YbAl2Si2 (P-3m1): theory against experiment

Lattice constant c: calculated: DFT-r2SCAN 6.773 Å | measured: 6.915 Å (295 K, powder X-ray diffraction); 6.914 Å (powder, X-ray diffraction)
Lattice constant a: calculated: DFT-r2SCAN 4.137 Å | measured: 4.156 Å (powder, X-ray diffraction); 4.144 Å (295 K, powder X-ray diffraction)